First-principles data

When Sr₂CeTa₂N₆ (space group #139) is calculated with r2SCAN, of the electrons alone, at long wavelengths, the n is 2.953 and the birefringence is 0.407.
When K2SbAsSe4 (space group C2) is calculated with r2SCAN+rVV10, the V/N is 31.6 Å³ per atom.
We ran DFT-r2SCAN on RbTl₃Br₄ (space group #221) and found that its magnetic moment is 0.00 Bohr magnetons per atom.
We ran DFT-r2SCAN on NaOsAlH₆ (space group #146) and found that its enthalpy of formation is -0.15 eV atom⁻¹.
When KIO3 (space group P1) is calculated with DFT-r2SCAN, the magnetic moment is 0.00 Bohr magnetons per atom.
When GaNbF₆ (space group #148) is calculated with r2SCAN+rVV10, the ρ_calc is 4.01 g/cm³, the energy above the convex hull of competing phases is 82 meV atom⁻¹ and the crystal binding energy relative to isolated atoms is 4.85 eV atom⁻¹.
When shandite-type Pd₃Tl₂S₂ is calculated with r2SCAN+rVV10, the ρ_calc is 9.54 g/cm³, the energy above the convex hull of competing phases is -29 meV atom⁻¹, the crystal binding energy relative to isolated atoms is 3.88 eV atom⁻¹ and the density of states at the Fermi energy is 0.46 per eV per atom.
We ran rev-vdW-DF2 on Ca₂SnGe₃Te₆ (space group #6) and found that its enthalpy of formation is -0.63 eV atom⁻¹.
When RbTeO₃ (space group #160) is calculated with DFT-r2SCAN, the V/N is 14.7 Å³ per atom.
We ran DFT-r2SCAN on ScHf₃Ni₂ (space group #42) and found that its V/N is 17.9 Å³ per atom.
We ran DFT-PBEsol on SrMgHg₂ (space group #225) and found that its enthalpy of formation is -0.45 eV atom⁻¹.
When Li2SnTe2 (space group P-3m1) is calculated with r2SCAN+rVV10 (remark: without LO-TO splitting), the ω_max(Γ) is 347 1/cm.
We ran phonons alone in r2SCAN, at 300 K on ScZrN₂ (space group #141) and found that its electronic mean free path ℓ at T = 300 K calculated with r²SCAN is 9.1 nm.
We ran DFT-r2SCAN on Sc₆Rh₄Sn (space group #187) and found that its V/N is 19.0 Å³ per atom.
When NaMg₂InCl₆ (space group #11) is calculated with HSE06+D3, the enthalpy of formation is -1.85 eV atom⁻¹.
We ran a calculation of effective masses (r2SCAN on HSE06's structure, without spin-orbit coupling) on thenardite-type Cd₂SiO₄ and found that its m_h* along the lightest direction is 3.19 m0, its m_h* along the heaviest direction is 4.45 m0, its energy separation between the highest and second-highest valence bands at the VBM k-point is 0.11 eV, its closest approach in energy of the next band to the lowest conduction band in the vicinity of the CBM is 3.61 eV and its smallest separation ΔE_min to the next band for near-edge hole states is 0.00 eV.
When zinc-blende BeSe (space group F-43m) is calculated with PBEsol, harmonic, the PBEsol frequency of the lowest zone-center optical mode (imaginary given as negative) is 509 1/cm, the ω_max(Γ) (PBEsol, no NAC) is 509 1/cm, the PBEsol-calculated frequency of the lowest-lying cell-doubling phonon (negative for an unstable mode) is 98 1/cm, the GGA-PBEsol frequency of the leading phonon instability (negative, 0 if absent) is 0 1/cm, the maximum phonon frequency (PBEsol) is 610 1/cm and the ⟨ω_ph⟩ from PBEsol is 328 1/cm. When BeSe (F-43m) is measured, the highest zone-centre phonon is 501 cm⁻¹ (film, Raman scattering).
When BrF₃ (space group #19) is calculated with r2SCAN+rVV10, the frequency of the softest optical mode at the Brillouin-zone center is 41 1/cm and the maximum phonon frequency ω_max at Γ (with NAC) is 658 1/cm.
When Sn₂TeCl₂ (space group #164) is calculated with r2SCAN+rVV10, the magnetic moment is 0.00 Bohr magnetons per atom.
When Sc3AlB (space group Pm-3m) is calculated with DFT-PBEsol, the ρ_calc is 2.94 g/cm³ and the density of states at the Fermi energy is 1.23 per eV per atom.
When NaI (space group F-43m) is calculated with DFT-r2SCAN, the electronic dielectric constant is 2.54. When NaI (Fm-3m) is measured, the electronic permittivity is 3.01 (293 K).
We ran DFT (LDA) on Li4Cl (space group I41/amd) and found that its 58.4 nm reflectivity calculated with time-dependent DFT is 1.0 %, its 30.4 nm reflectivity calculated with time-dependent DFT is 0.03 %, its 1/α at 58.4 nm (TDDFT) is 34.1 nm, its 1/α at 30.4 nm (TDDFT) is 946.3 nm and its α⁻¹(30.4 nm)/α⁻¹(58.4 nm) is 27.8.
We ran PBEsol, Reuss's bound at 300 K on Sr₂TiTaO₆ (space group #87) and found that its bulk modulus in the Reuss approximation at 300 K calculated with the PBEsol functional is 170 GPa.
We ran DFT-PBE on MnRuP (space group #189) and found that its enthalpy of formation is -0.48 eV atom⁻¹.
When NaMgAs (space group #62) is calculated with HSE06+D3, the calculated band gap is 2.13 eV.
When PbTeO₃ (space group #161) is calculated with DFT-r2SCAN, the magnetic moment is 0.00 Bohr magnetons per atom.
When YSc3(BO3)4 (space group R32) (gap: G0W0) is calculated with the Bethe-Salpeter equation (on r2SCAN's bands), the BSE binding energy of the lowest singlet exciton is 1.352 eV, the energy of the first bright exciton relative to the lowest singlet exciton is 90 meV, the splitting between the lowest singlet and the first non-dark singlet is 0.000 meV, the total oscillator strength per unit volume of the lowest-energy bright exciton is 0.37 per nm³, the first bright exciton's oscillator strength in its most strongly absorbed polarisation is 0.6 per nm³ and the exciton singlet–triplet splitting is 58.3 meV.
We ran r2SCAN+rVV10 on LaIr2B2 (space group Fddd) and found that its enthalpy of formation is -0.83 eV atom⁻¹.
We ran DFT-r2SCAN on SrPd (space group Fm-3m) and found that its V/N is 29.2 Å³ per atom.
When LaIr3Ga2 (space group P6/mmm) is calculated with DFT-r2SCAN, the magnetic moment is 0.00 Bohr magnetons per atom.
When Rb₂KTbF₆ (space group #146) is calculated with DFT-PBEsol, the highest longitudinal piezoelectric stress constant is 0.83 C/m2, the d_33,max is 50.6 pC/N, the piezoelectric voltage coefficient g_33 along the direction of its maximum is 346.5 mV m/N, the maximum shear-mode piezoelectric charge coefficient is 47.0 pC/N, the hydrostatic piezoelectric coefficient d_h is 26.9 pC/N and the maximum thickness-mode coupling k_t² for longitudinal bulk acoustic waves is 20.1 %.
We ran DFT-r2SCAN on CoSCl8 (space group I212121) and found that its 58.4 nm reflectivity calculated with time-dependent DFT is 10.2 %, its 30.4 nm reflectivity calculated with time-dependent DFT is 0.34 %, its 1/α at 58.4 nm (TDDFT) is 9.6 nm, its 1/α at 30.4 nm (TDDFT) is 165.2 nm and its α⁻¹(30.4 nm)/α⁻¹(58.4 nm) is 17.2.